First-principles data

Calculations on TiMn6Ge6 (P6/mmm) with r2SCAN yield a crystallographic density Dx of 7.47 g/cm3, a signed distance to the hull of all other phases (positive above) of 31 meV per atom, a cohesive energy of 3.86 eV per atom and a total density of states (TDOS) at EF of 0.30 per eV per atom.
Calculations on Li5GeN3 (Imm2) with PBEsol yield a formation energy from the elements of -0.56 eV per atom.
Calculations on SiBrF3 (R3m) with rev-vdW-DF2 yield an average volume per atom of 23.0 Å³/atom.
As measured, PbF2 (phase not stated) has a formation enthalpy of -677 kJ/mol (298 K). With r2SCAN+rVV10, we obtain for PbF2 (P63/mmc) a formation energy from the elements of -2.50 eV per atom.
With r2SCAN+rVV10, we obtain for NaMnCd3P3 (R3m) a highest magnetic moment on any atom of 4.05 μ_B, a volume magnetization μ0M of 0.00 T and an energy of the lowest non-ferromagnetic order relative to the ferromagnetic state of -115 meV per magnetic atom.
Calculations on LuU4N5 (I4/mmm) with r2SCAN yield a crystallographic density Dx of 13.83 g/cm3, a cohesive energy of 6.61 eV per atom and a total density of states (TDOS) at EF of 0.554 per eV per atom.
Calculations on VTcB2 (Pmc21) with r2SCAN yield an average volume per atom of 9.4 Å³/atom.
Calculations on Ti4Mn3Cu (Im-3m) (no spin) with r2SCAN yield an average volume per atom of 13.2 Å³/atom.
Calculations on LiCoTiO4 (Imma) with r2SCAN+U yield a formation energy from the elements of -2.36 eV per atom.
Calculations on K2Mn2HF5 (P4/mmm) with r2SCAN+U yield a crystallographic density Dx of 3.32 g/cm3.
With PBE+U, we obtain for Ac2NiCoO6 (R-3) a highest magnetic moment on any atom of 1.64 μ_B, a volume magnetization μ0M of 0.28 T and an energy of the lowest non-ferromagnetic order relative to the ferromagnetic state of 35 meV per magnetic atom.
Calculations on BaAg4PbS4 (P-3m1) with HSE06 yield a calculated VBM–CBM gap of 1.30 eV.
With r2SCAN+rVV10, we obtain for Ca3Cu2O4Br2 (I4/mmm) a highest magnetic moment on any atom of 0.49 μ_B, a volume magnetization μ0M of 0.00 T and an energy of the lowest non-ferromagnetic order relative to the ferromagnetic state of -62 meV per magnetic atom.
Calculations on NbTeIBr2 (P2/c) with HSE06 yield a calculated min. direct gap of 1.38 eV and a calculated Eg (with SOC) of 1.32 eV.
Calculations on Li4CaCdO4 (P-3m1) with r2SCAN+rVV10 yield a crystallographic density Dx of 3.99 g/cm3, a signed distance to the hull of all other phases (positive above) of 23 meV per atom and a cohesive energy of 4.25 eV per atom.
With r2SCAN+rVV10, we obtain for Mg7Zr3As4Se6 (R-3m) a magnetic moment per atom of 0.00 Bohr magnetons per atom.
Calculations on CsPbAs (P63mc) with r2SCAN+rVV10 yield an average volume per atom of 37.1 Å³/atom.
Calculations on Rb2ZrO3 (Cmcm) with r2SCAN+rVV10 yield an average volume per atom of 19.2 Å³/atom.
With DD-r2SCANH with spin-orbit coupling, we obtain for Rb2Zn3S4 (Ibam) a DD-r²SCANH direct–fundamental gap difference Eg,dir − Eg of 0.00 eV.
Calculations on A15 Nb3Bi with r2SCAN yield a crystallographic density Dx of 10.56 g/cm3, a signed distance to the hull of all other phases (positive above) of -23 meV per atom, a cohesive energy of 5.44 eV per atom and a total density of states (TDOS) at EF of 0.31 per eV per atom.
With HSE06, we obtain for KNaTe (P63/mmc) a calculated min. direct gap of 2.45 eV.
With r2SCAN, we obtain for Cs2PdBiAs (Ama2) a crystallographic density Dx of 5.69 g/cm3, a signed distance to the hull of all other phases (positive above) of 12 meV per atom and a cohesive energy of 2.69 eV per atom.
Calculations on RbMnFeS3 (C2221) with r2SCAN yield a highest magnetic moment on any atom of 4.16 μ_B, a volume magnetization μ0M of 0.00 T and an energy of the lowest non-ferromagnetic order relative to the ferromagnetic state of -295 meV per magnetic atom.
Calculations on TiMoBC (Cmcm) with PBE yield a formation energy from the elements of -0.70 eV per atom.
With r2SCAN, we obtain for Li2BeF4 (P-3m1) a crystallographic density Dx of 2.57 g/cm3, a signed distance to the hull of all other phases (positive above) of 23 meV per atom and a cohesive energy of 4.80 eV per atom.
With r2SCAN, we obtain for BaCa(CO3)2 (P-1) a formation energy from the elements of -2.43 eV per atom.
With PBE, we obtain for Sc2Ni3Sn2 (P-4m2) a crystallographic density Dx of 6.96 g/cm3, a signed distance to the hull of all other phases (positive above) of 1 meV per atom, a cohesive energy of 4.71 eV per atom and a total density of states (TDOS) at EF of 0.61 per eV per atom.
Calculations on TiVNiAl7 (I4/mmm) with r2SCAN yield a highest magnetic moment on any atom of 0.07 μ_B, a volume magnetization μ0M of 0.01 T, an absolute DOS spin polarization at EF of 4 % and an energy of the lowest non-ferromagnetic order relative to the ferromagnetic state of 0.0 meV per magnetic atom.
When RbCd4As3 (R-3m) is measured, the volume is 26.70 Å³/atom (200 K, diffraction). Calculations on RbCd4As3 (R-3m) with r2SCAN+rVV10 yield an average volume per atom of 26.7 Å³/atom.
Calculations on Be4Ti3O8 (C2/m) with PBE yield a magnetic moment per atom of 0.00 Bohr magnetons per atom.
Calculations on Hf3Cu4Ge2 (P-62m) with r2SCAN yield a magnetic moment per atom of 0.00 Bohr magnetons per atom.
With r2SCAN+rVV10, we obtain for NdCu4Te4 (R-3m) a crystallographic density Dx of 6.69 g/cm3, a signed distance to the hull of all other phases (positive above) of 117 meV per atom and a total density of states (TDOS) at EF of 0.35 per eV per atom.